- Ba2IrSiC6 (P-6m2): r²SCAN formation energy from the elements -0.32 eV/atom
- monoclinic As$_2$CaFeZn (P2$_1$/c): r²SCAN formation energy from the elements -0.66 eV/atom
- rock salt MnS: r²SCAN+rVV10 formation energy from the elements -1.09 eV/atom [expt.: formation enthalpy = -51.2 kcal/mol (α, 298 K)]
- tetragonal CuLi$_2$S$_4$Ta (P-42m): r²SCAN formation energy from the elements -1.13 eV/atom
- hexagonal BBeMo (P6$_3$/mmc): GGA-PBEsol formation energy from the elements -0.42 eV/atom
- trigonal Li$_2$N$_2$Ti (P-3m1): optB86b-vdW formation energy from the elements -1.21 eV/atom
- orthorhombic Ba$_2$Cu$_3$O$_7$Y (Pmmm): r²SCAN formation energy from the elements -2.06 eV/atom [expt.: formation enthalpy = -2660 kJ/mol (solution calorimetry)]
- LaB2C6 (Amm2): r²SCAN formation energy from the elements -0.12 eV/atom
- tetragonal N$_6$Nb$_2$Pr$_3$ (I4/mmm): r²SCAN formation energy from the elements -1.49 eV/atom
- Au2SnSb3 (R-3): r²SCAN+rVV10 formation energy from the elements -0.06 eV/atom
- omeiite (OsAs2) (Pnnm): r²SCAN formation energy from the elements -0.28 eV/atom
- tetragonal AsCd$_6$ (P4/mmm): r²SCAN+rVV10 formation energy from the elements 0.02 eV/atom
- tetragonal AuBi$_2$LuO$_4$ (P4/mmm): r²SCAN formation energy from the elements -1.82 eV/atom
- monoclinic ClO$_4$V (C2): r²SCAN formation energy from the elements -1.29 eV/atom
- rhombohedral AlF$_6$Lu (R-3): r²SCAN formation energy from the elements -4.10 eV/atom
- rhombohedral BeCaH$_6$Os (R3m): GGA-PBE formation energy from the elements -0.25 eV/atom
- tetragonal Al$_2$PbTe$_4$ (I422): r²SCAN+rVV10 formation energy from the elements -0.49 eV/atom
- BiCO2I3 (R32): r²SCAN+rVV10 formation energy from the elements -0.74 eV/atom
- ReAuP4 (C2/m), no spin: r²SCAN formation energy from the elements -0.23 eV/atom
- tetragonal ordered BiOI$_{0.5}$Cl$_{0.5}$ (P4mm): r²SCAN+D4 formation energy from the elements -1.27 eV/atom
- Al3B4N (Cm): r²SCAN formation energy from the elements -0.36 eV/atom
- tetragonal TcTi$_2$W$_4$ (I4/mmm): GGA-PBEsol formation energy from the elements -0.19 eV/atom
- Ba2ZrTiS6 (I4): r²SCAN+rVV10 formation energy from the elements -2.05 eV/atom
- BiBO3 (Cc): r²SCAN formation energy from the elements -1.98 eV/atom